DFT results

HgZn2Se2Te (space group P3m1, trigonal); DFT-PBEsol; volume 26.3 Å³ per atom
delafossite AgInO2 (space group R-3m, rhombohedral), +4.5% biaxial strain in the (0001) plane; DFT-PBEsol; volume 15.5 Å³ per atom [observed: unstrained AgInO2 (R-3m): volume = 14.63 Å³/atom (diffraction)]
Ti2NbCN2 (space group P3m1, trigonal); PET-OMAD-S (machine-learned potential); volume 9.9 Å³ per atom
CSi3 (space group P3m1, trigonal); DFT-PBEsol; volume 14.3 Å³ per atom
Ti2VCN2 (space group I4/mmm, tetragonal); DFT-PBEsol; volume 9.1 Å³ per atom
Sc2C (space group R-3m, rhombohedral); DFT-PBEsol; volume 17.3 Å³ per atom
TaP (space group I41md, tetragonal), at 2 GPa; DFT-PBE; volume 15.7 Å³ per atom
wurtzite AlN (space group P63mc, hexagonal), +1% biaxial strain in the (0001) plane; LAK; volume 10.6 Å³ per atom [observed: unstrained AlN (P63mc): volume = 10.43 Å³/atom (diffraction)]
PtAu (space group P4/mmm, tetragonal); DFT-PBE; volume 16.7 Å³ per atom
ordered Cs0.75K0.25H (space group Pm-3m, cubic); DFT-PBEsol; volume 29.1 Å³ per atom
CdPbSnSe3 (space group P3m1, trigonal); PET-OMAD-S (machine-learned potential); volume 25.6 Å³ per atom
LaVBN (space group P4/nmm, tetragonal); DFT-PBEsol; volume 13.8 Å³ per atom
diamond-cubic Ge; DFT (r2SCAN); volume 22.9 Å³ per atom [observed: volume = 22.63 Å³/atom (298 K, diffraction)]
InAl2PAs2 (space group P3m1, trigonal), -1.5% uniaxial strain along [1-100]; PET-OMat-S (machine-learned potential); volume 24.3 Å³ per atom
ZrWC (space group P3m1); PET-OMat-S (machine-learned potential); volume 14.5 Å³ per atom
rock salt SrO; r2SCAN+D3(BJ); volume 17.1 Å³ per atom [observed: volume = 14.99 Å³/atom (diffraction)]
RuO2 (space group P42/mnm, tetragonal); GFN1-xTB (tight binding); volume 10.6 Å³ per atom [observed: volume = 10.46 Å³/atom (diffraction)]
wurtzite CdSe (space group P63mc, hexagonal); DFT-PBE; volume 30.1 Å³ per atom [observed: volume = 28.05 Å³/atom (diffraction)]
ordered Ga0.75Al0.25P (space group P3m1, trigonal); DFT (LDA); volume 19.7 Å³ per atom
wurtzite CdS (space group P63mc, hexagonal); revPBE+D3(BJ); volume 25.0 Å³ per atom [observed: volume = 25.12 Å³/atom (diffraction)]
LaAl3 (space group P63/mmc, hexagonal); DFT (r2SCAN); volume 24.8 Å³ per atom
TlYS2 (space group R-3m, rhombohedral); WC; volume 25.1 Å³ per atom
W3Ag (space group Pm-3m, cubic); DFT-PBE; volume 16.2 Å³ per atom
delafossite CuAlO2 (space group R-3m), at 8 GPa; DFT (LDA); volume 9.3 Å³ per atom [observed: CuAlO2 (R-3m) at ambient pressure: volume = 10.04 Å³/atom (diffraction)]